Computed values

crystal & space group & case & measured & functional & remark & volume [Å³ per atom] \\
\hline
wolframite-type NiMoO4 & P2/c & -3% biaxial strain in the (001) plane & - & r2SCAN+rVV10 & not the ground state & 10.0 \\
Pb$_{5}$SnS$_{4}$Se$_{2}$ & No. 164 & +2.4% (11$\bar{2}$0) biaxial strain & - & r2SCAN+rVV10 & - & 27.6 \\
SiGe$_{4}$C & No. 119 & P = 3 GPa & - & SevenNet-l3i5 (machine-learned potential) & - & 18.3 \\
InS & No. 166 & -2% (0001) biaxial strain & unstrained InS (Pnnm): volume 23.29 Å³/atom (diffraction) & r2SCAN+D3(BJ) & - & 25.8 \\